Calculated properties

PZT 25/75 (I4mm) | DFT-HSE06 | electronic permittivity: 5.52 | refractive index: 2.35 | birefringence: 0.043 | reflectance below the gap: 0.162 | electronic polarisability: 38.5 Å³ per formula unit
LiBaB3S6 (Cc) | DFT-HSE06 | electronic permittivity: 3.86 | refractive index: 1.96 | birefringence: 0.352 | reflectance below the gap: 0.106 | electronic polarisability: 28.9 Å³ per formula unit
CuPdF5 (Immm) | DFT-HSE06 | electronic permittivity: 4.70 | refractive index: 2.17 | birefringence: 1.050 | reflectance below the gap: 0.136 | electronic polarisability: 12.0 Å³ per formula unit
W3MoTe8 (P-6m2) | DFT-HSE06 | electronic permittivity: 14.0 | refractive index: 3.75 | birefringence: 1.318 | reflectance below the gap: 0.335 | electronic polarisability: 59.8 Å³ per formula unit
AgSnF5 (C2/c) | DFT-HSE06 | electronic permittivity: 2.19 | refractive index: 1.48 | birefringence: 0.033 | reflectance below the gap: 0.038 | electronic polarisability: 7.85 Å³ per formula unit
ZrTiSnO6 (P4_2nm) | DFT-HSE06 | electronic permittivity: 4.65 | refractive index: 2.16 | birefringence: 0.128 | reflectance below the gap: 0.134 | electronic polarisability: 13.9 Å³ per formula unit
ZrGeF6 (P2/c) | DFT-HSE06 | electronic permittivity: 2.76 | refractive index: 1.66 | birefringence: 0.088 | reflectance below the gap: 0.062 | electronic polarisability: 9.18 Å³ per formula unit
cesium pentafluorotellurate(IV) (Pnma) | DFT-HSE06 | electronic permittivity: 2.16 | refractive index: 1.47 | birefringence: 0.073 | reflectance below the gap: 0.036 | electronic polarisability: 9.32 Å³ per formula unit
Hf2(CN2)N2 (P-3m1) | DFT-HSE06 | electronic permittivity: 5.60 | refractive index: 2.37 | birefringence: 0.333 | reflectance below the gap: 0.165 | electronic polarisability: 12.4 Å³ per formula unit
chalcopyrite GaAlAs2 | DFT-HSE06 | electronic permittivity: 9.37 | refractive index: 3.06 | birefringence: 0.000 | reflectance below the gap: 0.258 | electronic polarisability: 16.0 Å³ per formula unit
magnesia | DFT-r2SCAN | electronic permittivity: 3.00 | ionic permittivity: 6.76 | refractive index: 1.73 | birefringence: 0.000 | reflectance below the gap: 0.072 | electronic polarisability: 1.77 Å³ per formula unit; vs experiment: electronic permittivity 2.95 (table mostly at 300 K), refractive index 1.732 (powder, at 589 nm, grain immersion)
(NH4)2Cu(PO3F)2·2H2O (C2/m) | DFT-HSE06 | electronic permittivity: 2.35 | refractive index: 1.53 | birefringence: 0.072 | reflectance below the gap: 0.044 | electronic polarisability: 17.1 Å³ per formula unit
Ti2WO6 (C2/m) | DFT-HSE06 | electronic permittivity: 9.03 | refractive index: 3.00 | birefringence: 0.234 | reflectance below the gap: 0.251 | electronic polarisability: 16.7 Å³ per formula unit
LaIrF7 (P2_1/c) | DFT-HSE06 | electronic permittivity: 2.44 | refractive index: 1.56 | birefringence: 0.014 | reflectance below the gap: 0.048 | electronic polarisability: 11.1 Å³ per formula unit
Sr2Mn3O8 (C2/m) | DFT-HSE06 | electronic permittivity: 4.83 | refractive index: 2.20 | birefringence: 0.450 | reflectance below the gap: 0.140 | electronic polarisability: 21.8 Å³ per formula unit
In4AsP3 (Amm2) | r²SCAN and r²SCAN+rVV10 | electronic permittivity: 10.3 | ionic permittivity: 2.90 | refractive index: 3.20 | birefringence: 0.004 | reflectance below the gap: 0.275 | electronic polarisability: 37.7 Å³ per formula unit
ZnMnO(PO4) (C2/c) | r²SCAN+U and HSE06 | electronic permittivity: 3.57 | ionic permittivity: 8.95 | refractive index: 1.89 | birefringence: 0.200 | reflectance below the gap: 0.095 | electronic polarisability: 9.94 Å³ per formula unit
SrLaCuTe2S (Cmcm) | r²SCAN and r²SCAN+rVV10 | electronic permittivity: 7.86 | ionic permittivity: 8.96 | refractive index: 2.80 | birefringence: 0.055 | reflectance below the gap: 0.225 | electronic polarisability: 27.8 Å³ per formula unit
CdVO3 (Pnma) | r²SCAN+U and HSE06 | electronic permittivity: 4.03 | ionic permittivity: 5.48 | refractive index: 2.01 | birefringence: 0.032 | reflectance below the gap: 0.112 | electronic polarisability: 8.05 Å³ per formula unit
LaB3O6 (P21/c) | DFT-r2SCAN | electronic permittivity: 3.51 | ionic permittivity: 10.5 | refractive index: 1.87 | birefringence: 0.041 | reflectance below the gap: 0.092 | electronic polarisability: 9.90 Å³ per formula unit; vs experiment: LaB3O6 (phase not stated): refractive index 1.791 (at 589 nm, greatest principal value)
Ba3In2O5F2 (I4/mmm) | DFT-r2SCAN | electronic permittivity: 3.59 | ionic permittivity: 18.9 | refractive index: 1.89 | birefringence: 0.089 | reflectance below the gap: 0.095 | electronic polarisability: 22.2 Å³ per formula unit
Ca3Ti2O7 (Cmc2_1) | DFT-HSE06 | electronic permittivity: 4.43 | refractive index: 2.10 | birefringence: 0.026 | reflectance below the gap: 0.126 | electronic polarisability: 18.2 Å³ per formula unit; vs experiment: refractive index 2.22 (at 589 nm, in the basal plane)
Ba5Bi2O2 (P4/mmm) | DFT-HSE06 | electronic permittivity: 8.02 | refractive index: 2.83 | birefringence: 0.238 | reflectance below the gap: 0.229 | electronic polarisability: 51.0 Å³ per formula unit
Sr2NiTeO6 (Fm-3m) | r²SCAN+U and HSE06 (remark: has imaginary modes) | electronic permittivity: 3.78 | refractive index: 1.94 | birefringence: 0.000 | reflectance below the gap: 0.103 | electronic polarisability: 14.2 Å³ per formula unit | highest polar longitudinal frequency: 783 cm-1
Sr2LaTaO6 (P2_1/c) | DFT-r2SCAN | electronic permittivity: 4.11 | ionic permittivity: 28.1 | refractive index: 2.03 | birefringence: 0.021 | reflectance below the gap: 0.115 | electronic polarisability: 18.3 Å³ per formula unit
TlGaSe2 (I4/mcm) | r²SCAN and r²SCAN+rVV10 | electronic permittivity: 8.49 | ionic permittivity: 22.0 | refractive index: 2.91 | birefringence: 0.171 | reflectance below the gap: 0.239 | electronic polarisability: 17.6 Å³ per formula unit; vs experiment: TlGaSe2 (C2/c): electronic permittivity 7.84 (in the basal plane, 300 K, Wemple-DiDomenico fit to the visible and near-infrared index), refractive index 2.9 (single crystal, at 633 nm, light polarisation listed as parallel, [001] acoustic wave)
erbium(III) hydroxide (P6_3/m) | DFT-HSE06 | electronic permittivity: 3.02 | refractive index: 1.74 | birefringence: 0.048 | reflectance below the gap: 0.073 | electronic polarisability: 5.59 Å³ per formula unit
YSiTe3 (P-31m) | DFT-HSE06 | electronic permittivity: 7.49 | refractive index: 2.74 | birefringence: 0.472 | reflectance below the gap: 0.216 | electronic polarisability: 27.1 Å³ per formula unit
MgCoCr4O8 (F-43m) | r²SCAN+U and HSE06 | electronic permittivity: 4.32 | ionic permittivity: 4.77 | refractive index: 2.08 | birefringence: 0.000 | reflectance below the gap: 0.123 | electronic polarisability: 18.2 Å³ per formula unit
orthorhombic Cr2Mo3O12 (Pbcn) | DFT-HSE06 | electronic permittivity: 3.59 | refractive index: 1.89 | birefringence: 0.042 | reflectance below the gap: 0.095 | electronic polarisability: 30.2 Å³ per formula unit
CuMg2V2O8 (P21/c) | DFT-HSE06 | electronic permittivity: 3.87 | refractive index: 1.97 | birefringence: 0.100 | reflectance below the gap: 0.106 | electronic polarisability: 16.8 Å³ per formula unit
HgCd3Te4 (P-4m2) | r²SCAN and r²SCAN+rVV10 | electronic permittivity: 8.76 | ionic permittivity: 4.27 | refractive index: 2.96 | birefringence: 0.032 | reflectance below the gap: 0.245 | electronic polarisability: 47.7 Å³ per formula unit